* Cu$_3$CoNi$_2$P$_3$ (copper cobalt nickel phosphide) in Amm2, #38, -1.5% biaxial strain in the (010) plane, other dimensions held: MS2 (remark: doubtful: it includes the strain energy of another functional's geometry) strain energy -9.202 meV per atom
* rutile TiO2 in P42/mnm, at 7.5 GPa: HSE06 hybrid DFT calculated minimum direct band gap 3.373 eV [measured: TiO2 (rutile, P42/mnm) at ambient pressure: smallest direct gap = 3.2 eV]
* Ti$_3$Se$_2$Te$_4$ in P3m1, #156, +1.5% uniaxial strain along [11-20]: PBE+D3(BJ) average volume per atom 23.8 A^3/atom
* CoCrO$_4$ (cobalt chromium oxide), two-dimensional crystal: DFT (PBEsol) calculated E$_g$ 0.00 eV
* orthorhombic LuYAl2O6 in Pmma, Pmma order with 67% unlike pairs: DFT (PBE) average volume per atom 10.2 A^3/atom
* SiSn in F-43m: PW91 incompressibility 59 GPa
* Si$_4$GeSn$_3$ in Cm, #8, +1% uniaxial strain along [100]: DFT (PBEsol) near-Fermi-level density of states (DOS, window half-width ≈ 0.2 eV) 0.038 states/eV per atom, strain energy 0.771 meV per atom, uniaxial normal stress (compression negative) 0.999 GPa
* In$_2$AlN$_3$ (indium aluminum nitride) in P$\bar{3}$m1, #164, +2.4% uniaxial strain along [11-20]: GLLB-SC calculated E$_g$ 1.65 eV
* LiIn3As2Se2 in P-4m2: RPBE conduction-band effective mass 0.07 mₑ
* Ba$_3$Al$_2$Si$_2$ (barium aluminum silicide) in Immm, #71: DFT (PBEsol) near-Fermi-level density of states (DOS, window half-width ≈ 0.2 eV) 0.525 states/eV per atom
* Au$_2$PbPSb in Amm2, #38, +1.2% uniaxial strain along [010]: DFT (PBEsol) average volume per atom 25.4 A^3/atom
* SnPbS$_4$ (tin lead sulfide) in P3m1, #156: PBE+D3(BJ) average volume per atom 23.0 A^3/atom
* InAgHf2O6 in I-42m: PW91 (remark: doubtful: it includes the strain energy of another functional's geometry) E$_f$ -2.32 eV atom⁻¹
* GeSi$_2$N$_4$ in Cc, #9, +1.6% uniaxial strain along [100]: HSE06@PBE calculated minimum direct band gap 4.835 eV
* Na$_2$ZnO$_2$ (sodium zinc oxide) in P2$_1$/c, #14: DFT (PBE) calculated E$_g$ 1.47 eV
* KLaHfPbO$_6$ in F$\bar{4}$3m, #216: r2SCAN meta-GGA (remark: doubtful: it includes the strain energy of another functional's geometry) E$_f$ -2.62 eV atom⁻¹
* K$_2$AgCoF$_6$ (potassium silver cobalt fluoride) in Fm$\bar{3}$m, #225, +1% biaxial strain in the (001) plane: r2SCAN meta-GGA calculated E$_g$ 0.00 eV
* TiGeSi$_2$O$_8$ in Immm, #71, +1% biaxial strain in the (100) plane: rSCAN hole conductivity effective mass (directional harmonic mean) 1.545 mₑ, strain energy 2.370 meV per atom, avg. in-plane stress (+ = tension) 4.669 GPa
* rocksalt HfN: DFT (PBE) average volume per atom 11.7 A^3/atom [measured: volume = 11.53 Å³/atom (diffraction)]
* HfTiGe$_2$ (hafnium titanium germanide) in Pmma, #51, +1.2% biaxial strain in the (001) plane: DFT (PBEsol) lattice parameter along the a axis 7.640 Å, b-axis length 3.835 Å, unit-cell edge length c 4.653 Å, crystallographic density D$_x$ 9.052 g cm⁻³, average nearest-neighbor distance ⟨d$_{NN}$⟩ 2.708 Å, minimum first-shell coordination distance d$_{min}$ of Ge 2.708 Å
* ZrHfMoSi$_6$ (zirconium hafnium molybdenum silicide) in P2, #3: DFT (PBE) near-Fermi-level density of states (DOS, window half-width ≈ 0.2 eV) 0.248 states/eV per atom
* SnSSe in P2$_1$/m, #11: PET-OMat-S (machine-learned potential) (remark: doubtful: it includes the strain energy of another functional's geometry) E$_f$ -0.34 eV atom⁻¹
* PbSnOBr$_2$ in Immm, #71: SevenNet-0 (machine-learned potential) highest Gamma-point phonon wavenumber of the calculated cell 388.0 cm-1
* Sc$_2$HfO$_5$ (scandium hafnium oxide) in Cmc2$_1$, #36, -3.6% uniaxial strain along [100], other dimensions held: WC (remark: doubtful) conduction-band effective mass 1.63 mₑ
* CdZnS$_2$ (cadmium zinc sulfide) in P3m1, #156, +4.5% biaxial strain in the (0001) plane: GW (G₀W₀@PBE) calculated E$_g$ 1.96 eV
* NbMoS4 in P-6m2, +1.5% uniaxial strain along [11-20]: PBE+D3(BJ) lattice parameter along the a axis 3.225 Å, unit-cell edge length c 11.93 Å, crystallographic density D$_x$ 4.852 g cm⁻³, average nearest-neighbor distance ⟨d$_{NN}$⟩ 2.428 Å, minimum first-shell coordination distance d$_{min}$ of Nb 2.445 Å, maximum first-shell Nb–neighbour separation r$_{max}$ 2.455 Å
* ZnCdSeTe in Pmm2, +2% uniaxial strain along [010], other dimensions held: GLLB-SC calculated E$_g$ 1.23 eV
* RuCoNi$_2$Al$_5$ intermetallic in Pmm2, #25, at 4 GPa: DFT (PBEsol) maximum first-shell Ru–neighbour separation r$_{max}$ 2.864 Å, volume change -2.861 %
* ZrSn$_3$Se$_8$ (zirconium tin selenide) in P$\bar{3}$m1, #164, +1.5% biaxial strain in the (0001) plane: LDA (VWN) (remark: doubtful: the gap is so narrow that the bands may be crossed or inverted) calculated minimum direct band gap 0.385 eV
* LiGaBr4 in Cmmm, on the lattice of LiAlBr4: DFT-LDA calculated minimum direct band gap 1.116 eV
* CaSrO$_4$ (calcium strontium oxide) in I422, #97, +3% uniaxial strain along [001]: DFT (PBEsol) (remark: without LO-TO splitting) highest phonon wavenumber at q = 0 (without LO–TO splitting) 865 cm-1
* Ta$_5$Ge$_3$ (tantalum germanide) in I4/mcm, #140, +3.6% biaxial strain in the (001) plane: DFT (PBEsol) relative change in the (001) interplanar spacing -2.855 %